| Crystal | Space group | Case | experiment | Method | Remark | Theoretical band gap [eV] |
|---|---|---|---|---|---|---|
| orthorhombic Zr2Sn(100) surface | Pnma, #62 | 5.9 Å thick | - | HSE06 | - | 0.00 |
| orthorhombic CsFe2SbP | Cmcm, #63 | - | - | HISS | - | 0.00 |
| triclinic BiPS | P1, #1 | - | - | vdW-DF-cx | doubtful: the cells may differ in a second way, such as a distortion that only some of them made, so their differences needn't come from the stated change | 0.46 |
| hexagonal Hf6PtTe2(10-10) surface | P-62m, #189 | 19.8 Å thick | - | PBEsol | - | 0.00 |
| D03-ordered Fe3Co | - | - | - | HSE06 | - | 0.00 |
| Sr2UNiO6 | Fm-3m | - | - | HSE06 | - | 3.19 |
| orthorhombic KCO2H(100) surface | Cmcm, #63 | 8.8 Å thick | - | PBEsol | - | 4.21 |
| hexagonal Hf4BiAsP2(11-20) surface | P-6m2, #187 | 3.7 Å thick | - | HSE06 | - | 0.00 |
| tetragonal RuPb2 | P42/mnm, #136 | - | - | PBEsol | - | 0.00 |
| USb | Fm-3m | (001) surface, 9.1 Å film | bulk USb (NaCl type, Fm-3m): band gap = 0 eV (metallic, no gap) | PBEsol | - | 0.00 |
| Ni3Sn-type MoRh3 | - | - | - | HSE06 | - | 0.00 |
| perovskite KTaO3 | - | - | band gap = 3.6 eV (powder, diffuse reflectance absorption spectroscopy) | PBE0 | - | 4.25 |
| orthorhombic ZnP2(100) surface | Pna21, #33 | 9.2 Å thick | bulk ZnP2 (black modification (type 2)): band gap = 1.6 eV (single crystal, 2 K, from C exciton series, E parallel to c) | r²SCAN | - | 1.55 |
| tetragonal LaAgW2O8 | I-4, #82 | - | - | HSE12s | - | 4.80 |
| La4YSc3O12 | P-1 | - | - | HSE06 | - | 5.90 |
| YIr2P2 | P4/nmm | (100) surface, 4.1 Å film | - | HSE06 | - | 0.00 |